First-principles data

PBE predicts that In3GaP4 in Cm (-0.5% biaxial strain in the (100) plane) has a volume of 24.8 Å^3/atom.
PBEsol predicts that HfO4V in Pc, no. 7 (-1% biaxial strain in the (001) plane) has a volume of 10.3 Å^3/atom.
MACE-MPA-0 (machine-learned potential) gives cubic PbHfO3 in Pm-3m (started as Pmmm) a volume of 14.4 Å^3/atom. Experimentally, PbHfO3 (Pbam) has a volume of 14.12 Å³/atom (diffraction).
PBE+D3(BJ) predicts that CuZnCl4 in P-4m2 (-1.5% biaxial strain in the (001) plane) has a volume of 23.1 Å^3/atom.
PBE predicts that cubic LaFeO3 in Pm-3m (at 2 GPa) has a volume of 11.5 Å^3/atom. Experimentally, LaFeO3 (Pnma) at ambient pressure has a volume of 12.10 Å³/atom (50 K, diffraction).
PBE predicts that wurtzite AsGa in P6_3mc, no. 186 has a volume of 24.0 Å^3/atom. In the lab, AsGa (F-43m) shows a volume of 22.59 Å³/atom (diffraction).
PET-OMat-S (machine-learned potential) gives hexagonal-diamond Ge in P6_3/mmc, no. 194 a volume of 24.0 Å^3/atom. In experiments on Ge (Fd-3m), the volume is 22.64 Å³/atom (298 K, diffraction).
revPBE gives Cd2Se4TeZn3 in Imm2, no. 44 (+1.5% biaxial strain in the (001) plane) a volume of 29.1 Å^3/atom.
PBEsol predicts that FePdPt2 in I4/mmm has a volume of 14.2 Å^3/atom.
r2SCAN gives C49 Si2Ti a volume of 14.2 Å^3/atom. In experiments on Si2Ti (Fddd), the volume is 14.14 Å³/atom (diffraction).
PET-OMAD-S (machine-learned potential) gives AlLa2O6Ru in P4/mmm, no. 123 (at 6 GPa) a volume of 11.3 Å^3/atom.
PET-OMat-S (machine-learned potential) predicts that MoNb2W2 in Cm, no. 8 (-1.5% biaxial strain in the (001) plane) has a volume of 16.6 Å^3/atom.
LDA predicts that AlGeNV in P-6m2, no. 187 (at 1.5 GPa) has a volume of 13.5 Å^3/atom.
PBE+D3(BJ) gives As2PbSn in R3m, no. 160 a volume of 33.7 Å^3/atom.
PET-MAD-S 1.6 (machine-learned potential) gives O2Th in Fm-3m, no. 225 a volume of 14.7 Å^3/atom. Experimentally, O2Th (Fm-3m) has a volume of 14.57 Å³/atom (diffraction).
PBE+U gives CCrLiO4 in Pnma, no. 62 a volume of 9.7 Å^3/atom.
PBE gives GePdPt in P-62m, no. 189 a volume of 15.7 Å^3/atom.
PBEsol predicts that ordered Zr0.5Ti0.5Si in P2_1/m, no. 11 has a volume of 16.0 Å^3/atom.
PBE gives MgS6Zn5 in Cm, no. 8 a volume of 20.7 Å^3/atom.
PBE predicts that AgCu3InBi in P-6m2 has a volume of 18.7 Å^3/atom.
PBE+U gives Rb5KCo2O5 in Cm a volume of 23.1 Å^3/atom.
PBEsol predicts that AlC2Ti3 in P6_3/mmc, no. 194 (+1.5% uniaxial strain along [0001]) has a volume of 12.6 Å^3/atom.
PBE gives AuTe2I in Pmma (+2.4% biaxial strain in the (001) plane) a volume of 33.2 Å^3/atom. In experiments on unstrained AuTe2I (Pmma), the volume is 30.24 Å³/atom (diffraction).
MACE-MPA-0 (machine-learned potential) predicts that O6Pb2SnTi in P4mm, no. 99 (+1.2% biaxial strain in the (110) plane) has a volume of 13.8 Å^3/atom.